Simulation summary

CsSiTe3 in No. 2
functional: HISS+SOC
V/N: 41.2 Å³/atom

Ni5InP in No. 123
functional: GGA-PBEsol
V/N: 12.0 Å³/atom

CuInSn in No. 166
functional: WC
V/N: 21.5 Å³/atom

HP3-silicon disulfide, (110)-plane biaxial strain: +1.6%
functional: SOGGA11
V/N: 27.0 Å³/atom
measured: unstrained SiS2 (I-42d): volume = 21.34 Å³/atom (diffraction)

MgZrIrTl in No. 216
functional: LDA
V/N: 17.4 Å³/atom

FeIr2Rh in No. 119, at p = 2 GPa
functional: GGA-PBEsol
V/N: 13.2 Å³/atom

In4AlAs5 in No. 44
functional: GGA-PBEsol
V/N: 27.0 Å³/atom

Zn3SeTe2 in No. 9
functional: Stillinger-Weber (force field)
V/N: 26.4 Å³/atom

SrCaSb4 in No. 2, (001)-plane biaxial strain: -0.5%
functional: r²SCAN
V/N: 30.9 Å³/atom

TaMo6 in No. 166, (0001)-plane biaxial strain: +2%
functional: HSE
V/N: 16.1 Å³/atom

Sc2TiO in No. 194
functional: HSE
V/N: 15.9 Å³/atom

Fe4Co2Al3Si3 in No. 44
functional: r²SCAN
V/N: 10.6 Å³/atom

Ba3AsBr3 in No. 221
functional: r²SCAN
V/N: 41.4 Å³/atom

zinc blende ZnSe
functional: WC
V/N: 23.0 Å³/atom
measured: volume = 22.76 Å³/atom (diffraction)

V2AlC MAX phase in P63/mmc, -2% uniaxial strain along [11-20]
functional: r2SCAN+D3(BJ)-ATM
V/N: 11.6 Å³/atom

KLiCu2Br4 in No. 23, under uniaxial strain of +0.5% in the [010] direction
functional: PBEsol+D3
V/N: 24.4 Å³/atom